DFT results

r²SCAN+U gives rhombohedral Ba₃Cu₂₆O₁₆ (R32, No. 155) a mean atomic volume of 15.0 Å^3/atom.
DFT-r2SCAN predicts that Sc4Mo5C9 (P63/mmc) has a mean atomic volume of 11.0 Å^3/atom.
DFT-PBEsol predicts that TiNbN2 (P63/mmc) has a mean atomic volume of 9.9 Å^3/atom.
DFT-r2SCAN predicts that CaScO(BO3) (Pnma) has a mean atomic volume of 11.5 Å^3/atom. In experiments on it, the volume is 11.65 Å³/atom (296 K, diffraction).
DFT-r2SCAN gives rhombohedral Hf₃Be₂C₄ (R3̄m, No. 166) a mean atomic volume of 10.7 Å^3/atom.
r²SCAN+rVV10 predicts that tetragonal ZnCoS₂ (P4̄m2, No. 115) has a mean atomic volume of 18.6 Å^3/atom.
r²SCAN+rVV10 gives Rb12Th6Se19 (P1) a mean atomic volume of 34.1 Å^3/atom.
r²SCAN+rVV10 predicts that cubic cobalt monotelluride (CoTe) (F4̄3m, No. 216) has a mean atomic volume of 25.7 Å^3/atom.
DFT-r2SCAN gives orthorhombic BiSbCl₆ (Pmn2₁, No. 31) a mean atomic volume of 29.5 Å^3/atom.
r²SCAN+D4 predicts that C6H8BN3 (Cc) has a mean atomic volume of 9.2 Å^3/atom.
r²SCAN+rVV10 predicts that rhombohedral CsSr₂Bi (R3̄m, No. 166) has a mean atomic volume of 64.2 Å^3/atom.
r²SCAN+rVV10 predicts that monoclinic RbGa₃S₅ (P2₁/c, No. 14) has a mean atomic volume of 25.0 Å^3/atom.